Calculated properties

According to rSCAN, 2H-GaP has a hole mass (harmonic mean over directions) of 0.275 m_e. As measured, GaP (zincblende, F-43m) has a hole mass of 0.5 m_e (300 K).
At the LAK level, diamond-cubic Ge shows a volume of 24.3 Å³/atom. In the lab, it shows a volume of 22.64 Å³/atom (298 K, diffraction).
At the PET-OMAD-S (machine-learned potential) level, rocksalt NaI (at 0.5 gigapascals) shows a bulk modulus of 19 GPa. Measurements on NaI (NaCl structure, Fm-3m) at ambient pressure find a bulk modulus of 15.1 GPa (298 K, adiabatic).
At the optB88-vdW level, LaIr2Si2 in I4/mmm shows a density of states within about 0.2 eV of the Fermi level of 0.374 states/eV per atom.